Computed values

At the HSEsol level, cubic molybdenum germanide MoGe [No. 221] (on the lattice of MoSi) (remark: without LO-TO splitting) shows a top optical phonon of 245 cm-1. According to MACE-MPA-0 (machine-learned potential), tetragonal titanium indium oxide Ti6In2O [No. 123] has a bulk modulus of 125 GPa. At the HSE06 hybrid DFT level, RbZnGaBr6 [P312] shows a bulk modulus of 16 GPa. At the r2SCAN meta-GGA level, orthorhombic In2AlAs2Bi [No. 44] shows a density of 5.765 g/cm³, a mean distance to the nearest neighbour of 2.624 Å, a lattice constant a of 4.343 Å, a lattice constant b of 4.392 Å, a lattice constant c of 18.59 Å and a mean distance from the Bi site to its 4 nearest neighbours of 2.783 Å. At the r2SCAN meta-GGA level, Sc3GaAl2N6 [P-3m1] (on the lattice of Sc3InAl2N6) shows a mean distance to the nearest neighbour of 2.173 Å and a mean distance from the Ga site to its 6 nearest neighbours of 2.173 Å. According to PET-OMat-S (machine-learned potential), Tl3VSe2S2 [Fmm2] has an energy of formation of -0.59 eV/atom. At the HSE06 hybrid DFT level, Ti2Ir2Rh3Pt [Fmmm] shows a bulk modulus of 291 GPa. According to PET-MAD-S 1.6 (machine-learned potential), MgTi2Sn [P4/mmm] has an energy of formation of -0.19 eV/atom. At the r2SCAN+D3(BJ) level, tetragonal SrLa2O2F4 [No. 139] shows an energy of formation of -4.11 eV/atom. According to DFT (PBEsol), HfSi6C2Ge5 [R3m] has an energy of formation of 0.18 eV/atom. At the HSE06+BSE level, BaSrS2O8 [P-3m1] shows a binding energy of the lowest direct exciton of 1.182 eV and a refractive index at 589 nm with excitons of 1.647. At the DFT (PBEsol) level, monoclinic Mg2Ge4Te2SSe3 [No. 8] shows a transverse speed of sound in a polycrystal of 2.187 km/s and an elastic Debye temperature of 255.8 K. According to PET-OMAD-S (machine-learned potential), monoclinic calcium lead tin telluride CaPbSn2Te4 [No. 10] has a lowest optical phonon at the zone centre (negative if imaginary) of 26.69 cm⁻¹. At the r2SCAN meta-GGA level, Y2NiAg [Amm2] shows a volume of 22.4 Å³/atom. At the r2SCAN meta-GGA level, orthorhombic HfSeH2 [No. 31] shows a lowest optical phonon at the zone centre (negative if imaginary) of 81.22 cm⁻¹. According to PET-OMAD-S (machine-learned potential), CdHg4SSe4 [I-4m2] has a bulk modulus of 52 GPa. According to PET-OMAD-S (machine-learned potential), rhombohedral beryllium cadmium zinc telluride BeCd2ZnTe4 [No. 160] has an energy of formation of -0.32 eV/atom. At the r2SCAN+SOC level, monoclinic AgHg2GaSe2S2 [No. 8] (on the lattice of AgHg2InSe2S2) (remark: doubtful: the gap is so narrow that the bands may be crossed or inverted) shows a theoretical smallest direct gap of 0.036 eV. At the r2SCAN meta-GGA level, tetragonal Sr2Ca2Sb2S [No. 139] (on the lattice of Sr2Ca2Bi2S) shows a lowest optical phonon at the zone centre (negative if imaginary) of 45.30 cm⁻¹. At the DFT (PBEsol) level, HfTi3C2N2 [I4/mmm] shows an energy of formation of -1.41 eV/atom. At the HSE06 hybrid DFT level, TiIrPtAu [Pmmm] (on the lattice of TiIrPtNi) shows a lowest optical phonon at the zone centre (negative if imaginary) of 135.7 cm⁻¹. At the PET-MAD-S 1.6 (machine-learned potential) level, rhombohedral barium strontium fluoride BaSrF2 [No. 166] (+3% biaxial strain in the (0001) plane) shows a lowest optical phonon at the zone centre (negative if imaginary) of 76.43 cm⁻¹. According to MACE-MPA-0 (machine-learned potential), beta-diniobium carbide has an energy of formation of -0.51 eV/atom. Measurements on Nb2C (cph metal sublattice) find a formation enthalpy of -195 kJ/mol, or -0.673 eV/atom (298 K). At the DFT-LDA level, rhombohedral SiSn [No. 166] shows a volume of 25.6 Å³/atom. According to DFT (PBEsol), LiYPdPb [F-43m] has a volume of 19.1 Å³/atom. According to MACE-MPA-0 (machine-learned potential), tetragonal dimanganese boride [No. 140] (+1% biaxial strain in the (100) plane) has a volume of 9.0 Å³/atom. As measured, unstrained Mn2B (I4/mcm) has a volume of 9.29 Å³/atom (diffraction). At the DFT (PBEsol) level, Rb2Ca2SbBi [P4mm] shows a volume of 40.6 Å³/atom. At the HLE17 level, rhombohedral CsGeH3 [No. 160] shows a mean electron mass of 0.80 m_e. According to WC, tetragonal CaCu2Si2N [No. 139] has a density of states within about 0.2 eV of the Fermi level of 0.271 states/eV per atom. At the DFT (PBEsol) level, tetragonal lanthanum lutetium sulfide LaLuS2 [No. 123] shows a phonon-limited resistivity at 300 K of 23.8 μΩ cm. At the HSE06 hybrid DFT level, tetragonal Co5SbTe2 [No. 139] shows a theoretical band gap of 0.00 eV. At the r2SCAN meta-GGA level, 2H-YCuO2 [P63/mmc] shows a lattice constant a of 3.533 Å, a lattice constant c of 11.33 Å, a density of 5.002 g/cm³, a mean distance to the nearest neighbour of 1.927 Å, a shortest distance from Cu to its first shell of neighbours of 1.808 Å and a longest distance from Cu to its first shell of neighbours of 1.808 Å. In the lab, it shows a = 3.522, c = 11.42 Å (powder).